Within PET-OMat-S (machine-learned potential), Mo3GeSi5 in Cm is found to have an atomic volume of 13.8 Å3/atom.
A two-dimensional crystal of Ge was studied in DFT-PBE, where its average DOS within approximately ±0.2 eV of the Fermi level equals 0.144 states/eV per atom and its mean 2D Young's modulus equals 50.71 N/m.
ZrNbO4 in P21/m was studied in DFT-PBEsol, where its mean Nb-site bond distance (CN = 5) equals 2.068 Å.
Within PET-OMat-S (machine-learned potential), Ti3CoNi4Si4 in Pm is found to have a bulk modulus of 172 GPa.
MgCu2SnS4 in I-4 was studied in PET-OMAD-S (machine-learned potential), where its atomic volume equals 20.2 Å3/atom.
monoclinic FeBiSc$_{2}$O$_{6}$ in Cm, no. 8 (-2% biaxial strain in the (001) plane) was studied in DFT-PBE, where its highest spin moment of any atom equals 4.309 μ_B.
Within rev-vdW-DF2, monoclinic PbSnSSe in Pm, no. 6 is found to have an a-axis length of 4.366 Å, a unit cell dimension b of 4.196 Å, a cell length c of 11.72 Å, a density of 6.759 g cm⁻³, an average nearest-neighbor distance ⟨d$_{NN}$⟩ of 2.737 Å and an angle β between the conventional lattice vectors a and c of 90.38 deg.
rhombohedral NbTaLi$_{2}$S$_{6}$ in R3, no. 146 was studied in DFT-PBE, where its hole effective mass (harmonic mean over directions) equals 0.732 mₑ.
Within DFT-r2SCAN, Li2TaNbO6 in R-3 (+1.5% biaxial strain in the (0001) plane) is found to have a theoretical lowest direct bandgap of 3.297 eV.
Within SevenNet-l3i5 (machine-learned potential), orthorhombic MnCrNb$_{2}$P$_{2}$ in Pmn2$_{1}$, no. 31 (+3% shear strain between [100] and [010]) is found to have an E$_{strained}$ − E$_{unstrained}$ of 4.753 meV per atom and a shear stress component of 3.723 GPa.
Within LAK, cubic TaBaO$_{3}$ in Pm-3m, no. 221 is found to have an atomic volume of 14.2 Å3/atom.
Within DFT (LDA), rhombohedral B$_{2}$CS in R3m, no. 160 is found to have a hole effective mass (harmonic mean over directions) of 0.414 mₑ.
monoclinic InScSi$_{2}$O$_{7}$ in C2/c, no. 15 was studied in r2SCAN+rVV10 (remark: doubtful: it includes the strain energy of another functional's geometry), where its formation energy from the elements equals -3.05 eV per atom.
Within PBE+D3(BJ), Cd2Mg2S3Te in P3m1 is found to have an atomic volume of 25.8 Å3/atom.
Within DFT-r2SCAN, a sheet of CrSBr (-2.4% uniaxial strain in its plane, at right angles to a shortest lattice vector) is found to have a highest spin moment of any atom of 3.054 μ_B, an E$_{strained}$ − E$_{unstrained}$ of 6.239 meV per atom and a uniaxial stress as force per unit width (positive for tension) of -3.025 N/m.
2H-SnS$_{2}$ in P-3m1, no. 164 (+1.6% biaxial strain in the (0001) plane) was studied in PBE+D3(BJ), where its m$_{e}$* equals 0.39 mₑ.
orthorhombic AlInAs$_{2}$ in Pmn2$_{1}$, no. 31 was studied in HSE06@PBE, where its theoretical lowest direct bandgap equals 1.351 eV.
LaPd2Sb2 in P4/nmm (-0.5% biaxial strain in the (100) plane) was studied in optB88-vdW, where its atomic volume equals 23.9 Å3/atom.
Na6S5O in P3 was studied in DFT-r2SCAN (remark: doubtful), where its hole effective mass (harmonic mean over directions) equals 2.347 mₑ.
trigonal Ga$_{4}$TeSe$_{2}$S in P3m1, no. 156 was studied in PBE+D3(BJ), where its formation energy from the elements equals -0.50 eV per atom.
Within vdW-DF-cx, orthorhombic Sn$_{2}$CSi$_{5}$ in Cmm2, no. 35 is found to have a theoretical band gap of 0.00 eV.
tetragonal Sc$_{4}$YN$_{5}$ in I4/m, no. 87 was studied in DFT (LDA) (remark: doubtful: it includes the strain energy of another functional's geometry), where its formation energy from the elements equals -2.24 eV per atom.
ε-Bi2O3 in Pccn (+0.5% biaxial strain in the (100) plane) was studied in HSE06@PBE, where its theoretical band gap equals 3.34 eV. In experiments on unstrained Bi2O3 (α), the band gap is 2.85 eV (indirect).
Within DFT-PBEsol, trigonal Cd$_{2}$STe in P3m1, no. 156 is found to have a formation energy from the elements of -0.45 eV per atom.
Within PBE+D3(BJ), trigonal NbTa$_{3}$S$_{7}$Se in P3m1, no. 156 (-1.5% biaxial strain in the (0001) plane) is found to have an E$_{strained}$ − E$_{unstrained}$ of 6.918 meV per atom and a mean in-plane stress σ$_{∥}$ (positive = tensile) of -3.998 GPa.
Within DFT-PBE, orthorhombic Cu$_{2}$CoMo in Amm2, no. 38 (+3% uniaxial strain along [100], other dimensions held) is found to have a magnetization M of 0.12 μB/atom.
Within PBE+D3(BJ), monoclinic PtTaTe$_{4}$ in P2/m, no. 10 is found to have an average DOS within approximately ±0.2 eV of the Fermi level of 0.601 states/eV per atom.
Within DFT-PBEsol, L10 PdPt in P4/mmm (remark: without LO-TO splitting) is found to have a top zone-centre optical mode of 216 cm^-1.
TaNbAl6 in C2/m (+2.4% uniaxial strain along [001]) was studied in DFT-r2SCAN, where its average DOS within approximately ±0.4 eV of the Fermi level equals 0.146 states/eV per atom, its E$_{strained}$ − E$_{unstrained}$ equals 7.278 meV per atom and its applied uniaxial stress (σ > 0 for tension) equals 6.113 GPa.
Within DFT-PBEsol, orthorhombic AlSc$_{2}$N$_{3}$ in Immm, no. 71 (+0.5% biaxial strain in the (001) plane) is found to have a hole effective mass (harmonic mean over directions) of 0.405 mₑ, an E$_{strained}$ − E$_{unstrained}$ of 0.800 meV per atom and a mean in-plane stress σ$_{∥}$ (positive = tensile) of 2.499 GPa.
L12 Rh$_{3}$Ta in Pm-3m, no. 221 was studied in DFT-PBE, where its atomic volume equals 14.7 Å3/atom. Experimentally, it has a volume of 14.38 Å³/atom (diffraction).
Within PET-OMat-S (machine-learned potential), hexagonal Co$_{6}$MoW in P-6m2, no. 187 (-0.8% biaxial strain in the (11-20) plane) is found to have an E$_{strained}$ − E$_{unstrained}$ of 2.229 meV per atom and a mean in-plane stress σ$_{∥}$ (positive = tensile) of -3.911 GPa.